Calculated properties

We ran DFT (LDA) on rhombohedral Sr2SiCO6 (#155) (remark: doubtful: it includes the strain energy of another functional's geometry) and found that its formation energy is -2.69 eV/atom.
When LaB2C2 (P4/mbm) (+2% biaxial strain in the (001) plane) is calculated with DFT-PBE, the strain normal to the (001) plane is -0.914 %.
When tetragonal Li2InPTe (#123) is calculated with PET-OMat-S (machine-learned potential), the shear modulus (Hill average) is 15.69 GPa, the Young's modulus (Hill average) is 41.57 GPa, the elastic constant C11 is 73.62 GPa, the elastic constant C12 is 66.23 GPa, the elastic constant C13 is 8.18 GPa and the elastic constant C33 is 63.14 GPa.
We ran DFT-PBEsol on orthorhombic Ba2FeVO6 (#25) (-2.4% [100] uniaxial strain) and found that its magnetic moment is 0.38 μB/atom.
We ran DFT-PBEsol on cubic Nb4N (#221) and found that its volume is 15.3 Å³/atom.
When monoclinic Ge4Si5C5 (#8) (-2.4% [100] uniaxial strain) is calculated with DFT-r2SCAN, the density of states within about 0.4 eV of the Fermi level is 0.091 states/eV per atom, the energy relative to the unstrained cell is 5.731 meV/atom and the uniaxial stress, positive in tension is -5.614 GPa.
When rhombohedral Hf4TiCN4 (#160) (-4.5% (0001) biaxial strain) is calculated with MACE-MPA-0 (machine-learned potential), the volume is 10.8 Å³/atom.
When Al2Au (Fm-3m) (on the lattice of Al2Cu) is calculated with PET-OMat-S (machine-learned potential), the lowest optical phonon at the zone centre (negative if imaginary) is 274.7 cm⁻¹.
We ran DFT-r2SCAN on orthorhombic CoAgGe2 (#31) and found that its volume is 16.4 Å³/atom.
When B2 CsBr (at 3 GPa) is calculated with SCAN, the hole mass (harmonic mean over directions) is 0.971 m_e.
We ran BLYP on a nanosheet of BiSb5Se2Te7 and found that its electron effective mass is 0.12 m_e.
When D03 Fe3Ga (without spin polarization) is calculated with LDA (VWN) (remark: doubtful: it includes the strain energy of another functional's geometry), the energy relative to the ferromagnetic start is 186.0 meV per Fe atom.
We ran DFT-PBE on trigonal MoCrC2 (#164) and found that its volume is 9.5 Å³/atom.
We ran DFT-PBEsol on tetragonal Mn3Co3Sn2 (#115) (-0.8% (001) biaxial strain) and found that its volume is 13.2 Å³/atom.
We ran rVV10 on trigonal InAl2As3 (#156) and found that its formation energy is 0.10 eV/atom.
We ran PBE+D3(BJ) on AlBN2 (Cm) and found that its calculated band gap is 0.00 eV.
When orthorhombic W3Mo4 (#69) is calculated with DFT-PBE, the longest distance from W to its first shell of neighbours is 2.761 Å.
When trigonal TaNbN2 (#156) is calculated with DFT-PBEsol, the density of states within about 0.2 eV of the Fermi level is 0.255 states/eV per atom and the mean Fermi velocity is 3.265 10⁵ m/s.
When LiGaO2 (Pna21) is calculated with PET-OMat-S (machine-learned potential), the volume is 11.2 Å³/atom. In experiments on LiGaO2 (Pna21), the volume is 10.75 Å³/atom (diffraction).
When B2 CoGa is calculated with DFT-PBE, the formation energy is -0.25 eV/atom. When it is measured, the formation enthalpy is -71 kJ/mol, or -0.37 eV/atom (B2).
We ran GFN1-xTB (tight binding) on Ga5AlN6 (P31m) (+0.75% biaxial strain in the (0001) plane) and found that its energy relative to the unstrained cell is 0.977 meV/atom and its mean in-plane stress, positive in tension is 1.584 GPa.
We ran DFT-PBE on tetragonal GeSi3 (#115) (remark: without LO-TO splitting) and found that its highest zone-center phonon is 477 cm-1. Experiment gives Si0.75Ge0.25 (diamond-type random alloy, Fd-3m) a highest zone-centre phonon of 502 cm⁻¹ (film, 300 K, Raman scattering).
We ran DFT-PBE on Pb2SSe (R-3m) (+2% biaxial strain in the (11-20) plane) and found that its lowest optical phonon at the zone centre (negative if imaginary) is -43.03 cm⁻¹.
We ran rSCAN on cubic YHF (#216) (in the ScHF lattice) and found that its density of states within about 0.2 eV of the Fermi level is 0.329 states/eV per atom and its mean Fermi velocity is 5.149 10⁵ m/s.
We ran DFT-r2SCAN on a sheet of Ge3S2Se4 (on the lattice of Sn3S2Se4) and found that its calculated smallest direct gap is 0.741 eV.
When epsilon-ZrH2 is calculated with DFT-PBE, the elastic constant C13 is 106.8 GPa, the elastic constant C33 is 150.9 GPa, the elastic constant C44 is 31.62 GPa, the Poisson's ratio (Hill average) is 0.396, the longitudinal speed of sound in a polycrystal is 5.537 km/s and the transverse speed of sound in a polycrystal is 2.301 km/s.
When trigonal Mg3SnSi2N6 (#157) (-1% (11-20) biaxial strain) is calculated with DFT-PBE, the calculated smallest direct gap is 0.391 eV.
When monoclinic Cd2Hg2STe3 (#6) (under biaxial strain of +2.4% in the (100) plane, other dimensions fixed) is calculated with Stillinger-Weber (force field), the energy relative to the unstrained cell is 11.06 meV/atom and the mean in-plane stress, positive in tension is 2.233 GPa.
We ran DFT-PBE on orthorhombic PdGe and found that its lattice constant a is 5.834 Å, its lattice constant b is 3.586 Å, its lattice constant c is 6.329 Å, its density is 8.982 g/cm³, its mean distance to the nearest neighbour is 2.517 Å and its shortest distance from Ge to its first shell of neighbours is 2.517 Å. When PdGe (Pnma) is measured, a = 5.782, b = 3.481, c = 6.259 Å (on the paper's own axes).
When alpha-Bi2SeO5 (under biaxial strain of -4.5% in the (100) plane, other dimensions fixed) is calculated with rev-vdW-DF2, the calculated band gap is 2.44 eV.
We ran SevenNet-0 (machine-learned potential) on monoclinic ZrO2 (#12) and found that its volume is 15.4 Å³/atom. In the lab, ZrO2 (P21/c) shows a volume of 11.88 Å³/atom (diffraction).
We ran rev-vdW-DF2 on rhombohedral SnBiSbS4 (#160) (in the SnBiSbSe4 lattice) and found that its mean distance to the nearest neighbour is 2.782 Å and its mean distance from the S site to its first shell of neighbours is 2.845 Å.